Calculated properties

Compound, Space group, System, Functional, Remark, Result, experimental value
stannite Cu2HgSiTe4, -, "+2% strain along [100], no Poisson relaxation", PBEsol, doubtful: the gap is so narrow that the bands may be crossed or inverted, theoretical min. direct gap 0.032 eV, -
tetragonal TiSeS, P-4m2, -, r²SCAN+D3(BJ), -, theoretical min. direct gap 1.397 eV, -
tetragonal BaSrCl4, P4/mmm, +1.6% biaxial strain parallel to (110), HSE06, -, theoretical min. direct gap 6.436 eV; directionally averaged hole effective mass (harmonic mean) 1.100 m_e; E_strained − E_unstrained 3.336 meV atom⁻¹; mean in-plane stress (negative in compression) 1.058 GPa, -
monoclinic Cs2UO2Cl4 (cesium uranyl chloride), C2/m, +2.25% biaxial strain parallel to (001), r2SCAN, -, theoretical min. direct gap 2.573 eV, -
CH8N4O4Te, P-1, +1% biaxial strain in the (100) plane, RS-DDH, -, theoretical min. direct gap 6.215 eV, -
triclinic Cs2BaO2, P-1, -, AM05, -, theoretical min. direct gap 1.278 eV, -
monoclinic Rb2Ag2HfTe4, C2/m, -1% biaxial strain parallel to (001), HSE06, -, theoretical min. direct gap 0.412 eV, -
CrVO4-type gallium phosphate, -, at the lattice parameters of AlPO4, DD-RSH-CAM, -, theoretical min. direct gap 8.270 eV, unstrained GaPO4 (P3121): band gap = 7.1 eV